First-principles data

DFT (PBEsol) run on MoNi4 (I4/m) finished: average volume per atom = 11 Å^3/atom; vs measured: volume 11.66 Å³/atom (diffraction)
hybrid DFT (HSE06) run on MgHg₂Se₂Te (Imm2) finished: average volume per atom = 30 Å^3/atom
DFT (PBEsol) run on Hf₂ZrTiO₈ (I4̄2m) finished: average volume per atom = 11 Å^3/atom
SCAN+rVV10 run on CdHgS₂ (R3m) finished: average volume per atom = 25 Å^3/atom
hybrid DFT (HSE06) run on LuAlTa₂O₈ (Cmmm) finished: average volume per atom = 12 Å^3/atom
DFT (r2SCAN) run on rubidium hexafluoronickelate(IV) (Fm3̄m) finished: average volume per atom = 16 Å^3/atom; vs measured: volume 16.83 Å³/atom (diffraction)
DFT (PBEsol) run on RhIr (P3̄m1) finished: average volume per atom = 14 Å^3/atom
PET-OMat-S (machine-learned potential) run on Cu2O (Pn-3m), -1.5% uniaxial strain along [110] finished: average volume per atom = 13 Å^3/atom; vs measured: unstrained Cu2O (Pn-3m): volume 12.97 Å³/atom (diffraction)